DFT results

HfZr2Ru4Ge2Si2 (Immm, #71); HISS; calculated band gap: 0.00 eV
Nb5WCo4 (P4/mmm, #123), under uniaxial strain of -0.75% in the [001] direction; hybrid DFT (HSE06); calculated band gap: 0.00 eV
PdCuIn (P-6m2, #187); DFT (r2SCAN); density ρ: 9.906 g/cc; ⟨dNN⟩: 2.605 Å; lattice parameter a: 4.485 Å; c-axis lattice parameter: 10.96 Å; d_avg (Pd site to first-shell neighbours): 2.873 Å
Ti2CN (C2/m, #12), under uniaxial strain of +3% in the [100] direction, other dimensions fixed; CHGNet 0.3.0 (machine-learned potential); elastic strain energy: 10.38 meV/atom; axial stress under uniaxial loading (tensile positive): 10.38 GPa
Ca4AsS2Cl (I4/mmm, #139); OFR2; V/N: 23.6 Å³/atom
SrPtGa2Si (I4mm, #107), under 10 GPa; SCAN; calculated band gap: 0.00 eV
Ba2N6BrCl (Pm, #6); hybrid DFT (HSE06); V/N: 20.3 Å³/atom
Li4Bi2Al2Se3S5 (P1), on the lattice of Li4Tl2Al2Se3S5; hybrid DFT (HSE06); calculated minimum direct band gap: 2.413 eV
C10H7F2N3O (P-1, #2), under 2 GPa; r²SCAN+D3(BJ); V/N: 8.9 Å³/atom; vs experimental value: C10H7F2N3O (P-1) at ambient pressure: volume = 10.66 Å³/atom (294 K, diffraction)
TaPt7 (C2/m, #12); SevenNet-l3i5 (machine-learned potential); ΔEf: -0.42 eV per atom
CaAu5Si2 (Immm, #71), under uniaxial strain of -0.5% in the [010] direction; DFT (r2SCAN); calculated band gap: 0.00 eV
A15 Zr3Sn (Pm-3n); hybrid DFT (HSE06); VRH Poisson's ratio: 0.339; longitudinal wave velocity of the polycrystalline aggregate: 4.673 km/s; S-wave velocity of the polycrystalline material: 2.309 km/s; ΘD (elastic): 274.4 K
NaLi2AcP2 (P-3m1, #164), under uniaxial strain of +1.6% in the [0001] direction; HSE06+BSE; median energy of optical transitions: 3.971 eV
Mo3S2Se2Te2 (P3m1, #156); rev-vdW-DF2; ΔEf: -0.60 eV per atom
Zr3Ga3Al2 (Pmmm, #47), -0.75% (100) biaxial strain; PET-OMat-S (machine-learned potential); elastic strain energy: 1.171 meV/atom; direction-averaged in-plane stress σip (positive for tension): -1.388 GPa
InAlO3 (R3c, #161), -1% (0001) biaxial strain; DFT (r2SCAN); static εr: 12.3
Hf3ZrBi2As2 (P3m1, #156); WC; average DOS within approximately ±0.2 eV of the Fermi level: 0.259 states/eV per atom
TaMnNi2 (P4/mmm, #123); WC; average DOS within approximately ±0.2 eV of the Fermi level: 0.533 states/eV per atom; Fermi velocity averaged over the Fermi surface: 3.544 10⁵ m/s; spin polarization P close to the Fermi level: -60.33 %; largest on-site spin moment: 1.921 μ_B
Li2GeI4 (I4/mmm, #139); hybrid DFT (HSE06) (remark: doubtful: it includes the strain energy of another functional's geometry); ΔEf: -0.75 eV per atom
Al2Si2TeSe (P2/m); hybrid DFT (HSE06); calculated band gap: 1.63 eV
Hf3Ti3CN2 (P31m, #157); PET-OMat-S (machine-learned potential); lowest q = 0 optical phonon frequency ν_opt (minus sign if imaginary): 114.6 cm⁻¹
Ca2PtPdPb4 (Amm2, #38); DFT (r2SCAN); average DOS within approximately ±0.2 eV of the Fermi level: 0.373 states/eV per atom
CsCl-type CoSi (Pm-3m), -4.5% biaxial strain in the (001) plane, other dimensions held; r²SCAN+SOC; average DOS within approximately ±0.2 eV of the Fermi level: 0.429 states/eV per atom; largest on-site spin moment: 0.682 μ_B; max. abs. orbital moment on a single atom: 0.012 μ_B
C8H18N2Te4 (C2/m, #12); r²SCAN+D3(BJ); directionally averaged hole effective mass (harmonic mean): 1.098 m_0